Simulation summary

CdSbAs(022̄1) surface [P3m1] | r2SCAN+rVV10 | γ_surf 0.5 J/m²
TiV2O7 [Pa-3] | HSE | atomic volume 16 Å3/atom
Bi₁₂Sc₁₁AlO₄₈ [C2] | r2SCANh | atomic volume 12 Å3/atom
BiCuO₂ [P2₁/m] | r2SCAN+rVV10 | calculated density 8.03 g/cc | decomposition energy (negative if stable) 62 meV/atom | cohesive energy 4.07 eV atom⁻¹
Ca₂NiGe₂ [C2/m] | r²SCAN | atomic volume 21 Å3/atom
Li₂NdZn₄ [I4/mmm] | r2SCAN+rVV10 | modulus of elasticity in shear 26 GPa | Young's modulus E 68 GPa
ordered Co₃Ge₀.₅Si₀.₅ [P4/mmm] | r²SCAN | modulus of elasticity in shear 93 GPa | Young's modulus E 244 GPa
Zn₄O(AsO₄)₂ [P2₁/c] | r²SCAN | total magnetic moment per atom 0.0 Bohr magnetons per atom
Ba4Zr3TiO12 [I4mm], (211) surface | r²SCAN | γ_surf 1.3 J/m²
CsLaZnTe3 [Cmcm], start: r²SCAN | GW (G0W0 from r2SCAN) | calculated bandgap 2.7 eV; vs expt.: band gap 2.12 eV (orthorhombic, approximate)
HfSi₂O₆ [C2/c] | HSE | calculated bandgap 7.4 eV
AgHg₂InSe₄(001) surface [I4̄2m] | r²SCAN | IP 5.5 eV
Mg₂AsN₃ [Cmc2₁] | r²SCAN | ΔEf -0.7 eV atom⁻¹
Sc6IrAg5 [Cmmm] | r²SCAN | modulus of elasticity in shear 34 GPa | Young's modulus E 91 GPa
MgAlO(PO₄) [Pnnm] | r²SCAN | atomic volume 11 Å3/atom
LaHfSbO₆ [P312] | r²SCAN | total magnetic moment per atom 0.0 Bohr magnetons per atom
MnB12S11O54 [P1] | r2SCAN+rVV10 | modulus of elasticity in shear 40 GPa | Young's modulus E 90 GPa
PdSe [P4₂/mbc] | r²SCAN | atomic volume 20 Å3/atom; vs expt.: volume 19.50 Å³/atom (153 K, diffraction)
Mg₂Ag₅Ga₃(331̄) surface [C2/c] | r²SCAN | γ_surf 0.7 J/m²
BiCu₈In₇Se₈S₈ [C2] | r2SCANh | calculated density 5.40 g/cc | decomposition energy (negative if stable) 28 meV/atom
Hf₅Si₃N(112̄2) surface [P6₃/mcm] | GGA-PBEsol | vacuum work function 3.8 eV
Ni₂GaS₃ [Cc], double counting: fixed, kelvin: 600, wavelength: 633 | r2SCAN+DMFT at 600 K with no U on the anions and a fixed double counting | band gap in the paramagnetic state (DMFT optics) 0.0 eV | solar absorptivity of the planar metal surface from dynamical mean-field theory 61 %
Bi₂SeS₂ [R3̄m] | r²SCAN (remark: with spin-orbit coupling) | decomposition energy (negative if stable) 46 meV/atom
MnV₂O₅ [Cmcm], neutral vanadium monovacancy (v_V) | r2SCAN+U | net magnetic moment of the vacancy supercell relative to the pristine supercell 5 μB
Ca3La4O9 [Cc], (201) surface | r²SCAN | γ_surf 1.1 J/m²
Zr3Tc2Tl [P-3m1], (10-13) surface | r²SCAN | vacuum work function 4.1 eV
LaLuSe3 [Cmcm], (011) surface | r2SCAN+rVV10 | IP 5.9 eV
Fe2Si3 [P-3m1] | r²SCAN | elongation of the equilibrium crystal habit 1.04 | flatness of the Wulff construction 1 | relative area of the most exposed facet family in the Wulff construction 46 % | surface energy weighted by Wulff facet area fractions 1.78 J/m² | formation energy at a particle size of 5 nm -0.004 eV atom⁻¹ | sphericity (Wulff construction) 0.92
Nb3S4 [P63/m] | r²SCAN | calculated bandgap 0.0 eV; vs expt.: band gap 0 eV (a metal, no gap)
Hg4Se3S [Pmn21] | r2SCAN+rVV10 | calculated density 7.91 g/cc | decomposition energy (negative if stable) 34 meV/atom | cohesive energy 1.99 eV atom⁻¹ | D(EF) 0.01 per eV per atom
SiN2 [Pa-3], anion: N | r²SCAN | reaction energy for hydrolysis to NH₃ -1.23 eV per H₂O
PbPtTe(201) surface [P2₁3] | r²SCAN | γ_surf 0.6 J/m²